compound & space group & case & method & remark & maximum zone-center phonon frequency (no LO-TO splitting) [cm^-1] & experimental value \\
\hline
ordered Sn$_{0.5}$Ge$_{0.5}$Pb$_{5}$ & #156 & - & PBEsol & without LO-TO splitting & 162 & - \\
Cs$_{2}$FeO$_{6}$Se$_{2}$ & #166 & - & PBEsol & without LO-TO splitting & 733 & - \\
AlN$_{6}$Sc$_{4}$Y & #10 & - & PET-MAD-S 1.6 (machine-learned potential) & without LO-TO splitting & 701 & - \\
Ga$_{7}$N$_{6}$Sb & #160 & - & PET-OMat-S (machine-learned potential) & without LO-TO splitting & 679 & - \\
Mg4Ta2O9 & P3c1 & - & MACE-MPA-0 (machine-learned potential) & without LO-TO splitting & 797 & Mg4Ta2O9 (P-3c1): highest zone-centre phonon = 823 cm⁻¹ (powder, 84 K, Raman scattering) \\
WMoAuAl5 & Pmm2 & - & PBEsol & without LO-TO splitting & 401 & - \\
Ca2Co3Zn & R-3m & - & SevenNet-0 (machine-learned potential) & without LO-TO splitting & 228 & - \\
CuIr$_{4}$Ti & #216 & - & r2SCAN & without LO-TO splitting & 308 & - \\
wurtzite InN & - & biaxial ε$_{∥}$ = +1.5%, (0001) plane & GFN1-xTB (tight binding) & without LO-TO splitting & 422 & InN (F-43m): highest zone-centre phonon = 457 cm⁻¹ (film, Raman scattering) \\
V2Mn3CoPb2 & R3m & - & PBEsol & without LO-TO splitting & 277 & - \\
CdCu$_{2}$GeS$_{3}$Se & #8 & - & PBEsol & without LO-TO splitting & 359 & - \\
CoPt3 & Cmmm & - & LDA & without LO-TO splitting & 231 & - \\
K2CuCoH6 & P-3m1 & - & HSE06 & without LO-TO splitting & 1728 & - \\
Al$_{6}$SSe$_{5}$ & #156 & - & rev-vdW-DF2 & without LO-TO splitting & 457 & - \\
In6O3N2 & C2/m & - & PBEsol & without LO-TO splitting & 441 & - \\
AlB2-type B$_{2}$Cr & - & under biaxial strain of +3% in the (0001) plane, other dimensions fixed & r2SCAN & doubtful; without LO-TO splitting & 779 & - \\